HfZrGe2O8 (space group P-4m2, tetragonal) by PBE => calculated smallest direct gap 0.966 eV
Li2ZrMoO6 (space group R3, rhombohedral) by HSE06@PBE => calculated smallest direct gap 4.547 eV
Sc2InN3 (space group I4/mmm, tetragonal), ε = +1.5% along [110], all other strain components zero by PBEsol => calculated smallest direct gap 0.489 eV
ordered Ga0.75Al0.25N (space group P3m1, trigonal), (10-10) in-plane biaxial strain of -2.4% by r2SCAN => calculated smallest direct gap 2.940 eV [expt.: Ga0.75Al0.25N (alloy, P63mc): band gap = 3.95 eV (film, 106 nm, 300 K, spectroscopic ellipsometry)]
CsCu2Br3 (space group Cmcm, orthorhombic), -1% [010] uniaxial strain by PBEsol => calculated smallest direct gap 1.430 eV [expt.: unstrained CsCu2Br3 (Cmcm): optical gap = 3.89 eV (powder, photoluminescence excitation peak at room temperature)]
Cd2ZnSSe2 (space group Cm, monoclinic), biaxially strained by +2% in the (100) plane, cell otherwise fixed by HSE06@PBE (remark: doubtful: the k-mesh, or the interpolation on it, may be too coarse) => calculated smallest direct gap 1.521 eV
HfTiSi2O8 (space group I-4m2), on the lattice of HfSnSi2O8 by PW91 => calculated smallest direct gap 2.527 eV
TiWO5 (space group I4mm, tetragonal), under an applied pressure of 12 GPa by HSE06 => calculated smallest direct gap 2.252 eV
ScTaO4 (space group Cmmm, orthorhombic) by GW (G0W0@LDA) => calculated smallest direct gap 4.214 eV
MoSeTe (space group P-3m1), +0.5% biaxial strain in the (0001) plane by r²SCAN+rVV10 => calculated smallest direct gap 1.272 eV
Hg3S2Te (space group C2, monoclinic), biaxially strained by +3.6% in the (100) plane, cell otherwise fixed by GW (G0W0@PBE) => calculated smallest direct gap 1.406 eV
antifluorite K2O by GW (G0W0@PBE) => calculated smallest direct gap 3.784 eV
tetragonal NaAlH4 by r2SCAN => calculated smallest direct gap 5.363 eV
ordered In0.5Al0.5N (space group P3m1, trigonal), under an applied pressure of 6 GPa by PBE => calculated smallest direct gap 0.976 eV [expt.: In0.5Al0.5N (alloy, wurtzite, P63mc): optical gap = 2.56 eV (film, sputtered on sapphire, degenerate n-type 10^20-10^21 cm-3, Burstein-Moss shifted)]
MgSn3Cd2O6 (space group P4mm, tetragonal), under an applied pressure of 3 GPa by HSE06@PBE => calculated smallest direct gap 1.495 eV
Cd3Mg4O7 (space group Imm2, orthorhombic), +1% [010] uniaxial strain by r2SCAN => calculated smallest direct gap 1.686 eV
PbCl2, 2D slab, uniaxial strain ε_xx = -0.5%, x ∥ shortest lattice vector by PBEsol => calculated smallest direct gap 3.579 eV
α-Ga2O3 (space group R-3c) by HSE06@PBE => calculated smallest direct gap 4.610 eV [expt.: smallest direct gap = 5.3 eV (α (corundum))]
ScGe2SbSe5 (space group P3m1, trigonal) by LDA => calculated smallest direct gap 0.589 eV
InGaY2N4 (space group P-42m, tetragonal) by GLLB-SC => calculated smallest direct gap 1.633 eV
bridgmanite (MgSiO3) (space group Pnma), +0.75% uniaxial strain along [100] by PW91 => calculated smallest direct gap 5.885 eV [expt.: unstrained MgSiO3 (enstatite, Pbca): band gap = 8.8 eV (300 K, normal-incidence specular reflectance)]
wurtzite AlN (space group P63mc, hexagonal), (0001) in-plane biaxial strain of +0.75% by HSE06@PBE => calculated smallest direct gap 5.437 eV [expt.: unstrained AlN (2H, P63mc): band gap = 6.2 eV (300 K)]
Pb4SSeTe2 (space group Pmm2), -1.6% biaxial strain in the (001) plane by PBE => calculated smallest direct gap 0.346 eV
Sc2TaNbO8 (space group P2, monoclinic), +1.2% [100] uniaxial strain by HSE06 => calculated smallest direct gap 5.243 eV